DFT results

BaAu2O2 (I41/amd) by an optimally tuned hybrid with spin-orbit coupling -> computed Eg 2.55 eV
tetragonal Sr7LaBi6Br2 (P4/mmm) by r2SCAN+rVV10 -> density ρ 6.03 g/cm^3, formation energy with respect to competing phases 90 meV/atom, E_coh 3.55 eV/atom, D(EF) 0.49 per eV per atom
Rh4ZnAl3 (Im-3m), spin-orbit: if heavy by r2SCAN meta-GGA -> phonon-limited resistivity at room temperature along the most conductive direction (r2SCAN, with any spin-orbit correction) 3.78 μΩ-cm, maximum-to-minimum directional resistivity ratio from r2SCAN with any spin-orbit coupling correction 1.00, Ziman resistivity ρe-ph at T = 77 K (r²SCAN plus SOC correction, if any) 0.44 μΩ-cm, (1/ρ)(dρ/dT) of the phonon-limited resistivity at room temperature in r2SCAN with any SOC correction 0.388 % per K, r2SCAN Drude scattering time τ of electrons at room temperature, including any SOC correction 57.2 fs, unscreened plasma frequency (r2SCAN, spin-orbit corrected where applicable) 4.76 eV
L12 PdCu3 (Pm-3m) by GGA-PBEsol -> density ρ 10.11 g/cm^3, formation energy with respect to competing phases -11 meV/atom, D(EF) 0.40 per eV per atom
beta-BiTaO4 by HSE06 hybrid DFT -> volume 13.7 Å³/atom [experiment: BiTaO4 (Pnna): volume = 13.72 Å³/atom (diffraction)]
Ca3MgPd2Ag (Cmcm) by r2SCAN meta-GGA -> shear modulus G 20 GPa, elastic modulus 53 GPa
tetragonal ordered In0.5Al0.5N (P-4m2) by DD-r2SCANH with spin-orbit coupling -> bandgap difference (lowest direct − fundamental, DD-r2SCANH) 0.00 eV
rhombohedral CaSnN2 (R-3m) by HSEsol -> computed Eg 3.03 eV [experiment: band gap = 2.3 eV (UV-vis diffuse reflectance)]
orthorhombic V2W3O12 (Pbcn) by r2SCAN+U -> volume 16.8 Å³/atom
rhombohedral Y14Cu2P6S7 (R-3m) by r2SCAN meta-GGA -> smallest principal plasma frequency ħω_p 2.62 eV, ωp,mid/ωp,max (principal values) 1, solar absorptance αs (flat surface) 49 %, daylight transmittance at a film thickness of 10 nm 81 %, plasmonic figure of merit −ε′/ε″ at 633 nm 0.09, R(633 nm) 21 %
tetragonal PdPb2Bi2 (P4/nmm) by r2SCAN meta-GGA -> r2SCAN logarithmically averaged phonon energy ħω_log 4.3 meV, clean-limit London penetration depth (r2SCAN) 51 nm, ξ0 (clean limit, r2SCAN) 68 nm, superconducting gap variation over the Fermi surface (r2SCAN) 25 %, electron–phonon coupling constant times mean square phonon energy in r2SCAN 48 meV²
hexagonal Mg3BN3 by HSE06 hybrid DFT -> volume 12.4 Å³/atom [experiment: volume = 12.46 Å³/atom (diffraction)]
rhombohedral TmGeO (10-10) (R-3m) by r2SCAN meta-GGA -> E_surf 1.27 J/m^2
trigonal ScZrTc4 (P-3m1), spin-orbit: if heavy by isotropic Eliashberg theory in r2SCAN -> r2SCAN-based isotropic Migdal–Eliashberg critical temperature corrected for spin-orbit interaction where applicable 13.7 K
hexagonal BaHgSn (P6_3/mmc) by r2SCAN meta-GGA -> volume 34.2 Å³/atom [experiment: volume = 33.17 Å³/atom (diffraction)]
trigonal BiSbB3N3 (P3) by HSE06 hybrid DFT -> computed Eg 1.26 eV
tetragonal CaAuSi3 (100) (I4mm) by r2SCAN meta-GGA -> vacuum work function 3.85 eV
orthorhombic Cs4In2BiSb3 (Cmcm) by r2SCAN+rVV10 -> enthalpy of formation -0.53 eV/atom
orthorhombic SrB2O4 (Pbcn) by HSE06 hybrid DFT -> computed Eg 6.84 eV
CaCo2MnO6 (Cm) by r2SCAN meta-GGA -> enthalpy of formation -1.99 eV/atom
LaSnBi (Cmcm), spin-orbit: if heavy by Ziman's formula (on r2SCAN's electron-phonon coupling, with PBEsol's spin-orbit correction) -> (1/ρ)(dρ/dT) of the phonon-limited resistivity at room temperature in r2SCAN with any SOC correction 0.343 % per K
cubic KSr3Ta4O12 (Im-3) by r2SCAN meta-GGA -> bulk modulus 190 GPa
orthorhombic Ba3GaN3 (Pnma), temperature: 900, bands: hse06, carriers: electrons, doping: 19 by r2SCAN's bands fitted to HSE06's (with spin-orbit coupling) -> Eg used (HSE06+SOC) 1.97 eV
tetragonal AgGaAl2Sb2Te2 (P-4m2) by r2SCAN+rVV10 -> volume 29.6 Å³/atom